At the PBEsol level, ordered K0.25Rb0.75SrAs (space group I4mm) shows a volume per atom of 38.0 Å^3/atom.
At the PBEsol level, rhombohedral Y<sub>2</sub>BiTe (yttrium bismuth telluride) (space group R-3m, No. 166) shows a volume per atom of 29.3 Å^3/atom.
At the PET-OMat-S (machine-learned potential) level, ZnIn4N4S (space group R3m) shows a volume per atom of 16.8 Å^3/atom.
According to r2SCAN, orthorhombic intermetallic Hf<sub>2</sub>CoSn<sub>3</sub> (space group Cmmm, No. 65) has a volume per atom of 23.0 Å^3/atom.
At the SOGGA level, Y3AuZn2 (space group P-3m1) shows a volume per atom of 21.8 Å^3/atom.
At the N12 level, monoclinic Sc<sub>4</sub>SbTe<sub>4</sub> (space group C2/m, No. 12) (uniaxial strain ε = -3% along [001]) shows a volume per atom of 25.7 Å^3/atom.
Experimentally, unstrained Sr2CuO3 (Immm) has a volume of 14.54 Å³/atom (diffraction). At the MS1 level, Sr2CuO3 (space group Immm) (+2% uniaxial strain along [001]) shows a volume per atom of 14.9 Å^3/atom.
When unstrained MgMoN2 (P63/mmc) is measured, the volume is 9.68 Å³/atom (298 K, diffraction). According to rSCAN, layered hexagonal MgMoN<sub>2</sub> ((10-10) biaxial strain, ε = -1.5%) has a volume per atom of 9.4 Å^3/atom.
According to MS-PBEl, rhombohedral BeCdZn<sub>2</sub>Te<sub>4</sub> (beryllium cadmium zinc telluride) (space group R3m, No. 160) (remark: doubtful: the cell isn't fully relaxed) has a volume per atom of 28.8 Å^3/atom.
Experiment gives unstrained SrMoO4 (I41/a) a volume of 14.64 Å³/atom (298 K, diffraction). According to PET-MAD-S 1.6 (machine-learned potential), scheelite-type strontium molybdate ((100) biaxial strain, ε = +3%) has a volume per atom of 15.0 Å^3/atom.
According to rVV10, triclinic TlTeH (space group P-1, No. 2) ((100) biaxial strain, ε = -0.8%) has a volume per atom of 29.5 Å^3/atom.
According to SevenNet-l3i5 (machine-learned potential), tetragonal intermetallic Zn<sub>5</sub>Cu<sub>4</sub> (space group I4/mmm, No. 139) (pressure: 12 GPa) (remark: doubtful: it relaxed to a cell whose proportions differ from the given one's by over 8%) has a volume per atom of 12.1 Å^3/atom.
At the AM05 level, orthorhombic CdMg<sub>3</sub>Se<sub>4</sub> (cadmium magnesium selenide) (space group Pmm2, No. 25) shows a volume per atom of 27.4 Å^3/atom.
At the GFN1-xTB (tight binding) level, rhombohedral HgPb<sub>3</sub>Se<sub>3</sub>Te (space group R3m, No. 160) (pressure: 2 GPa) shows a volume per atom of 24.2 Å^3/atom.
At the SG4 level, Hf7Ir (space group I4/mmm) shows a volume per atom of 20.0 Å^3/atom.
At the HSE06 level, cubic intermetallic Mn<sub>2</sub>CoAl (space group F-43m, No. 216) ((110) biaxial strain, ε = +1.5%) (remark: doubtful: the run may have ended in a false, metastable or unconverged electronic or spin state) shows a volume per atom of 13.5 Å^3/atom.
According to HSE06, orthorhombic intermetallic WRuCoPd (space group Pmmm, No. 47) has a volume per atom of 13.8 Å^3/atom.
According to HSE12s, rhombohedral HgZn<sub>4</sub>SSe<sub>4</sub> (space group R3m, No. 160) has a volume per atom of 23.7 Å^3/atom.
According to r2SCAN, monoclinic Ga<sub>2</sub>B<sub>2</sub>As<sub>2</sub>PSb (space group P2, No. 3) has a volume per atom of 18.6 Å^3/atom.
According to SevenNet-0 (machine-learned potential), monoclinic BaSrZnTeO<sub>6</sub> (space group Cm, No. 8) has a volume per atom of 13.6 Å^3/atom.
According to r2SCAN, rhombohedral Mg<sub>3</sub>ZnO<sub>4</sub> (magnesium zinc oxide) (space group R-3m, No. 166) (uniaxial strain ε = -0.5% along [0001]) has a volume per atom of 9.3 Å^3/atom.
According to r2SCAN-L, Mo2Si (space group I4/mmm) has a volume per atom of 14.6 Å^3/atom.
At the r2SCAN+D3(BJ)-ATM level, monoclinic intermetallic Y<sub>2</sub>Cu<sub>2</sub>Sn (space group P2/m, No. 10) shows a volume per atom of 20.9 Å^3/atom.
In the lab, Pd (Fm-3m) shows a volume of 14.75 Å³/atom (diffraction). At the HSE12s level, dhcp palladium (space group P6<sub>3</sub>/mmc, No. 194) shows a volume per atom of 14.9 Å^3/atom.